Simulation summary

Task: estimate the PBEsol result for tetragonal Pb$_{2}$SnTiO$_{6}$ [P4/mmm, No. 123] (under 12 GPa pressure).
Answer: volumetric strain -5.778 %

Task: estimate the PBE result for orthorhombic Li$_{3}$AsO$_{4}$ [Pmn2$_{1}$, No. 31].
Answer: m$_{e}$* 0.61 m₀

Task: estimate the PBEsol result for trigonal ordered In$_{0.5}$Al$_{0.5}$N [P3m1, No. 156] (under 6 GPa pressure) (remark: without LO-TO splitting).
Answer: highest Γ-point phonon frequency 743 cm-1

Task: estimate the PBE+D3(BJ) result for In4Te2SeS [P3m1].
Answer: bulk modulus B$_{0}$ 27 GPa

Q: What does PBEsol give for trigonal CuAgB$_{2}$H$_{8}$ [P3m1, No. 156]?
A: The mean atomic volume is 8.9 Å³ per atom.

Task: estimate the PET-OMat-S (machine-learned potential) result for tetragonal ThSb$_{2}$ [P4/nmm, No. 129].
Answer: bulk modulus B$_{0}$ 72 GPa

Task: estimate the PBE result for tetragonal Co$_{2}$NiPt [I4/mmm, No. 139].
Answer: magnetic moment 1.19 μ_B/atom

Task: estimate the PBE result for rhombohedral PbPtH$_{6}$ [R-3m, No. 166].
Answer: mean atomic volume 10.5 Å³ per atom

Task: estimate the PBE result for tetragonal TaVN [P4/nmm, No. 129].
Answer: unit-cell edge length a 3.070 Å, lattice parameter c 7.463 Å, ρ 11.61 g/cm³ and average nearest-neighbour interatomic distance 2.135 Å

Q: What does r2SCAN give for Ta4VN5 [P-6m2] (+0.8% biaxial strain in the (0001) plane)?
A: The density of states within about 0.2 eV of the Fermi energy is 0.051 states/eV per atom, the E$_{strained}$ − E$_{unstrained}$ is 3.180 meV/atom and the average in-plane normal stress (+ tensile, − compressive) is 6.333 GPa.

Task: estimate the rev-vdW-DF2 result for tetragonal HfNbN$_{2}$ [P4/mmm, No. 123].
Answer: density of states within about 0.2 eV of the Fermi energy 0.441 states/eV per atom and average band velocity magnitude at E$_{F}$ 8.359 10⁵ m/s

Task: estimate the MS2 result for trigonal Sn$_{3}$Si$_{5}$C$_{4}$Ge$_{4}$ [P3m1, No. 156].
Answer: density of states within about 0.4 eV of the Fermi energy 0.132 states/eV per atom

Task: estimate the r2SCAN result for an atomically thin sheet of WTe$_{2}$.
Answer: work function Φ 4.58 eV

Q: What does r2SCAN give for Sr2HfPbO6 [Amm2]?
A: The mean atomic volume is 14.5 Å³ per atom.

Q: What does SevenNet-l3i5 (machine-learned potential) give for Heusler MnRu2Si [Fm-3m] (remark: not the ground state)?
A: The mean atomic volume is 13.0 Å³ per atom.

Measurements on Li2Si2O5 (Ccc2) find a = 5.82, b = 14.625, c = 4.781 Å (powder, transmission XRD in a capillary, on the paper's own axes). Measurements on unstrained Li2Si2O5 (orthorhombic, Ccc2) find a density of 2.454 g/cm³.
Task: estimate the PBEsol result for orthorhombic Li$_{2}$Si$_{2}$O$_{5}$ [Ccc2, No. 37] (under biaxial strain of +2% in the (001) plane).
Answer: unit-cell edge length a 5.950 Å, b-axis length 14.98 Å, lattice parameter c 4.737 Å, ρ 2.360 g/cm³, average nearest-neighbour interatomic distance 1.698 Å and d$_{min}$(Si–first shell) 1.599 Å